Computed values

According to vdW-DF2, TiZrSe2Te2 in #6 (remark: doubtful: it includes the strain energy of another functional's geometry) has an energy of formation of -0.9 eV/atom.
At the WC level, the AgCaBa4(110) surface in #123 (8.7 Å film) shows a work function of 0.9 eV.
At the PBEsol level, NbWMo3 in I4mm shows a lowest optical phonon at the zone centre (negative if imaginary) of 114.8 cm⁻¹.
At the r2SCAN level, a manganese atom occupying a cobalt lattice site (Mn_Co) in CoB in #141 (1 in 16) shows a density of states within about 0.4 eV of the Fermi level of 0.475 states/eV per atom, a spin polarisation near the Fermi level of -32.34 %, a net spin moment of the cell of 6.704 μB and a largest spin moment on one atom of 2.072 μB.
At the HSE06 level, a manganese atom occupying a titanium lattice site (Mn_Ti) in TiSn2O4 in #135 (1 in 4) shows a calculated widest gap near the Fermi level of 0.998 eV, a calculated gap between filled and empty levels of 0.998 eV, a net spin moment of the cell of 3 μB and a largest spin moment on one atom of 2.941 μB. Measurements on TiSn2O4 (P42/mbc) find an optical gap of 1.5 eV (roughly, the onset of the photovoltage, at an unstated temperature, by surface photovoltage spectroscopy, on a powder).
According to r2SCAN, neutral interstitial oxygen (O_i) in TiLi2N2 in #164 (45-atom cell, from the pure elements) (remark: doubtful) has a defect formation energy of 1.6 eV.
At the sX-LDA level, Li2RbCsBr4 in #44 (remark: doubtful: it includes the strain energy of another functional's geometry) shows an energy of mixing from RbLiBr2 and CsLiBr2 in the Immm structure of 3.021 meV/atom.
According to PBEsol+DMFT, AlFe8Ti3 in #156 has a largest lasting moment of a d shell in the paramagnet of 0.910 μB and a largest instantaneous moment of a d shell of 2.002 μB.
According to HSE06, the GaNbHf2(110) surface in #123 (4.9 Å film) has a work function of 4.3 eV.
At the PBEsol level, the Pt5Co(010) surface in #65 (17.4 Å film) shows a net moment of 0.6 μB/atom.
At the rev-vdW-DF2 level, Ga2InS4 in #6 shows an energy of formation of -0.6 eV/atom.
At the LDA level, ZrY4Si3 in #162 shows a density of states within about 0.4 eV of the Fermi level of 0.804 states/eV per atom.
At the HSE06 level, an ultrathin sheet of Te2Se shows a lattice constant a of 4.060 Å and a height between the outermost atoms of 3.395 Å.
According to SevenNet-l3i5 (machine-learned potential), SnK2Cs2GeF12 in #5 has a bulk modulus of 16 GPa.
At the MACE-MPA-0 (machine-learned potential) level, RuCu6Ni2 in Immm shows a transverse speed of sound in a polycrystal of 2.545 km/s and an elastic Debye temperature of 370.9 K.
According to r²SCAN+SOC, a tin atom occupying a gallium lattice site (Sn_Ga) in rock-salt GaTe in #225 (1 in 27) (remark: doubtful) has a density of states within about 0.4 eV of the Fermi level of 0.474 states/eV per atom.